Calculated properties

Within r2SCAN+U, SmBiNi2O6 (R3) is found to have an electron effective mass in the ab plane of 0.50 mₑ and an effective electron mass in the c direction of 0.63 mₑ.
Within r2SCAN+rVV10, triclinic C6H16N2O10Te2V2 (P-1) is found to have an effective electron mass in the a direction of 1.9 mₑ and a me* at 3° from b of 3.2 mₑ.
C20H14Br2 (P21/c) was studied in r2SCAN+rVV10, where its effective electron mass in the a direction equals 2.8 mₑ and its electron effective mass along b equals 18 mₑ.
Within r2SCAN, trigonal Sr6N3H2Cl (P-3m1) is found to have an electron effective mass in the ab plane of 0.77 mₑ and an effective electron mass in the c direction of 1.4 mₑ.
Within r2SCAN+rVV10, triclinic C23H16S (P-1) is found to have a me* (4° from [100]) of 2.4 mₑ, a me* at 11° from the ab-plane normal of 11 mₑ and a conduction-band effective mass 9° off the ac-plane normal of 49 mₑ.
Within r2SCAN+rVV10, monoclinic K2MgPuSe4 (P2/m) is found to have an electron m* at 8° relative to [10−1] of 5.5 mₑ and an electron effective mass along b of 13 mₑ.
Mn2PuO6 (Pnnm) was studied in r2SCAN+U, where its effective electron mass in the a direction equals 0.33 mₑ, its electron effective mass along b equals 1.4 mₑ and its effective electron mass in the c direction equals 16 mₑ.
Within r2SCAN, trigonal Rb3YSb2O6 (P-3m1) is found to have an electron effective mass in the ab plane of 0.81 mₑ and an effective electron mass in the c direction of 1.5 mₑ.
Within r2SCAN, YZn3As3 (P63/mmc) is found to have an electron effective mass in the ab plane of 0.38 mₑ and an effective electron mass in the c direction of 1.7 mₑ.
orthorhombic disilver sulfide (Cmcm) was studied in r2SCAN, where its effective electron mass in the a direction equals 0.18 mₑ, its effective electron mass in the c direction equals 0.50 mₑ and its electron effective mass along b equals 0.53 mₑ. In experiments on Ag2S (P21/c), the electron mass is 0.45 m_e. In experiments on Ag2S (β), the electron mass is 0.23 m_e.
triclinic C10H5ClO3 (P-1) was studied in r2SCAN+rVV10, where its electron mass 4° off the c-axis equals 2.3 mₑ, its conduction-band effective mass 13° off the ac-plane normal equals 4.0 mₑ and its me* (15° from [100]) equals 15 mₑ.
rhombohedral CaY2BiO6 (R3) was studied in r2SCAN, where its electron effective mass in the ab plane equals 31 mₑ and its effective electron mass in the c direction equals 49 mₑ.
triclinic AuAlTe2 (P1) was studied in r2SCAN+rVV10, where its electron m* at 4° relative to [011] equals 0.36 mₑ, its electron m* at 23° relative to [11−1] equals 0.65 mₑ and its electron m* at 8° relative to [1−11] equals 0.98 mₑ.
trigonal PbCu2SiS4 (P3221) was studied in r2SCAN, where its electron effective mass in the ab plane equals 1.5 mₑ and its effective electron mass in the c direction equals 0.58 mₑ.
Within r2SCAN+rVV10, monoclinic K4P2S6 (P21/c) is found to have an electron mass 3° off the c-axis of 0.97 mₑ, an electron effective mass along b of 1.7 mₑ and an electron mass in a direction 3° away from the perpendicular to the b–c plane of 12 mₑ.
Within r2SCAN+rVV10, monoclinic Tl6Br3ClF2 (C2/m) is found to have an electron effective mass along b of 0.31 mₑ, an electron m* at 12° relative to [10−1] of 0.32 mₑ and an electron m* at 13° relative to [101] of 0.41 mₑ.